Compound  Space group  System  Functional  Result  observed
monoclinic Ga2 Mg1 N4 Sn1  Pm  -  GGA-PBEsol  lattice constant a 5.349 Å; lattice constant b 3.293 Å; lattice constant c 5.732 Å; density 5.566 g/cm³; mean distance to the nearest neighbour 1.964 Å; β of the conventional cell 90.02 °  -
tetragonal Fe2B  I4/mcm  -  GGA-PBE  lattice constant a 5.051 Å; lattice constant c 4.231 Å; density 7.536 g/cm³; mean distance to the nearest neighbour 2.145 Å; mean distance from Fe to its 15 nearest neighbours 2.489 Å  a = 5.11 Å (tetragonal), density 7.3 g/cm³ (298 K)
rhombohedral Co1 Rh1  R-3m  -  GGA-PBE  lattice constant a 2.646 Å; lattice constant c 12.73 Å; density 10.45 g/cm³; mean distance to the nearest neighbour 2.614 Å; shortest distance between two atoms 2.614 Å  -
monoclinic Ge1 In2 O7 Si1  Cm  Ga substituting for In, 1 in every 8 substituted  GGA-PBE  lattice constant a 6.660 Å; lattice constant b 8.784 Å; lattice constant c 4.876 Å; mean distance from the doped site to its 6 nearest neighbours 2.049 Å; change in volume per atom -1.951 %  -
tetragonal GeO2  -  F substituting for O, 25% F doping, -1.6% biaxial strain in the (001) plane  GGA-PBEsol  lattice constant a 4.359 Å; lattice constant c 3.223 Å; mean distance from the doped site to its 3 nearest neighbours 2.060 Å; change in volume per atom 10.54 %  -
rhombohedral Cd1 In2 O6 Zn2  R3m  -  GGA-PBEsol  lattice constant a 3.460 Å; lattice constant c 42.95 Å  -
monoclinic Ge1 O4 Si1  P21  -  GGA-PBE  lattice constant a 5.064 Å; lattice constant b 5.101 Å; lattice constant c 7.136 Å; density 2.968 g/cm³; mean distance to the nearest neighbour 1.685 Å; β of the conventional cell 90.27 °  -
ScInN2  P4/mmm  Co substituting for In, 1 in 8  GGA-PBEsol  lattice constant a 3.193 Å; lattice constant c 4.558 Å; mean distance from the doped site to its 6 nearest neighbours 2.134 Å; change in volume per atom -2.677 %  -
trigonal As2 B2 In1 P1  P3m1  Si substituting for B (next to 4 As), 1 in every 8 substituted  r²SCAN  lattice constant a 3.683 Å; lattice constant c 9.230 Å; mean distance from the doped site to its 4 nearest neighbours 2.381 Å; change in volume per atom 4.154 %  -
tetragonal B2 C1 Lu1 Ni2  I4/mmm  Al substituting for Ni, 25% Al doping  GGA-PBEsol  lattice constant a 3.422 Å; lattice constant c 10.96 Å; mean distance from the doped site to its 4 nearest neighbours 2.210 Å; change in volume per atom 4.125 %  -
Ga3Al2As2Sb3  R3m  Ge substituting for Ga (site 3 of 3), 11.1% Ge  GGA-PBE  lattice constant a 4.283 Å; lattice constant c 52.11 Å; mean distance from the doped site to its 4 nearest neighbours 2.704 Å; change in volume per atom 0.922 %  -
α-Si3N4  -  S substituting for N (site 4 of 4), 1 in every 16 substituted  GGA-PBEsol  lattice constant a 7.851 Å; lattice constant c 5.673 Å; mean distance from the doped site to its 3 nearest neighbours 2.174 Å; change in volume per atom 2.679 %  -
tetragonal La2 Mg1 O4  I4/mmm  -  GGA-PBEsol  lattice constant a 3.873 Å; lattice constant c 12.44 Å; density 6.514 g/cm³; mean distance to the nearest neighbour 2.121 Å; mean distance from Mg to its 4 nearest neighbours 1.937 Å  -
monoclinic Mo3 Nb2  C2/m  -  r²SCAN  lattice constant a 13.19 Å; lattice constant b 4.516 Å; lattice constant c 2.789 Å; density 9.562 g/cm³; mean distance to the nearest neighbour 2.750 Å; β of the conventional cell 98.18 °  -
hexagonal B4 Mo1 Nb1  P6/mmm  -  GGA-PBEsol  lattice constant a 3.075 Å; lattice constant c 6.476 Å; density 7.268 g/cm³; mean distance to the nearest neighbour 1.984 Å; shortest distance between two atoms 1.775 Å  -
half-Heusler TiPtSn  -  Hf substituting for Ti, 1 in every 8 substituted  GGA-PBEsol  lattice constant a 6.175 Å; mean distance from the doped site to its 4 nearest neighbours 2.696 Å; change in volume per atom 1.001 %  -
cubic Laves phase NaPt2  -  -  GGA-PBE  lattice constant a 7.576 Å  a = 7.482 Å (diffraction)
SnPbGe2Se4  Pm  -  rVV10  lattice constant a 4.530 Å; lattice constant b 4.125 Å; lattice constant c 11.64 Å  -
trigonal C1 Nb2  P-3m1  N substituting for C, 1 in every 9 substituted  GGA-PBE  lattice constant a 3.133 Å; lattice constant c 4.975 Å; mean distance from the doped site to its 6 nearest neighbours 2.193 Å; change in volume per atom -0.303 %  -
hexagonal La2O3  P-3m1  Sr substituting for La, 16.7% Sr  GGA-PBEsol  lattice constant a 3.917 Å; lattice constant c 6.046 Å; mean distance from the doped site to its 7 nearest neighbours 2.593 Å; change in volume per atom 0.654 %  -
rhombohedral Hg2 Li4 Ni1 Sn1  R3m  Co substituting for Ni, 1 in every 4 substituted  GGA-PBEsol  lattice constant a 4.453 Å; lattice constant c 22.45 Å; mean distance from the doped site to its 8 nearest neighbours 2.658 Å; change in volume per atom -0.119 %  -
ScInSiGeO7  P1  F substituting for O (site 2 of 7), 1 in 21  GGA-PBE  lattice constant a 4.888 Å; lattice constant b 5.553 Å; lattice constant c 5.547 Å; mean distance from the doped site to its nearest neighbour 1.825 Å; change in volume per atom 2.419 %  -
rhombohedral Al2 Ga1 In1 O6  R3  -  GGA-PBE  lattice constant a 5.066 Å; lattice constant c 13.49 Å  -
trigonal Mo1 S4 Te4 W3  P3m1  -  PBE+D3(BJ)  lattice constant a 3.318 Å; lattice constant c 25.63 Å  -